DFT results

Crystal & Space group & Case & Functional & Remark & Calculated band gap [eV] & experiment \\
\hline
BeSO4 & I-4 & +1% biaxial strain in the (001) plane & mBJ & - & 10.25 & - \\
LaKS$_{2}$ & R-3m & (0001)-plane biaxial strain: +4.5%, cell clamped out of plane & DFT (PBEsol) & - & 2.74 & LaKS2 (R-3m): optical gap = 3.82 eV (at room temperature, from the photoluminescence excitation spectrum, on a lightly Eu-doped single crystal) \\
GaCuNi & P3m1 & - & r2SCAN meta-GGA & - & 0.00 & - \\
cubic CdTe & - & +1% isotropic strain within the (001) plane & GW (G0W0 from PBE) & - & 1.31 & unstrained CdTe (zincblende, F-43m): band gap = 1.43 eV (298 K) \\
NbAsP & Cm & - & HSE06 hybrid DFT & doubtful: the gap is so narrow that the bands may be crossed or inverted & 0.13 & - \\
zinc-blende AlAs & F-43m & fixed GaAs cell & mBJ & - & 2.16 & unstrained AlAs (zincblende, F-43m): band gap = 2.15 eV (300 K, indirect) \\
CdLiPS$_{4}$ & I-4 & fixed LiZnPS$_{4}$ cell & r2SCAN+D4 & - & 3.02 & - \\
hexagonal La$_{2}$O$_{2}$S & - & (0001)-plane biaxial strain: +2.4%, cell clamped out of plane & HSE06@PBE & - & 4.41 & - \\
MgBa$_{3}$S$_{4}$ & Pm-3m & - & r2SCAN meta-GGA & - & 1.34 & - \\
diamond cubic Si & Fd-3m & - & WC & - & 0.48 & band gap = 1.1 eV (bulk) \\
CaCl$_{2}$ & Fm-3m & - & GW (G0W0 from PBE) & - & 7.55 & CaCl2 (Pnnm): band gap = 10.5 eV (single crystal, XPS and quantum yield) \\
InAl$_{2}$Cu$_{3}$O$_{6}$ & C2/m & - & revPBE+D3 & - & 1.38 & - \\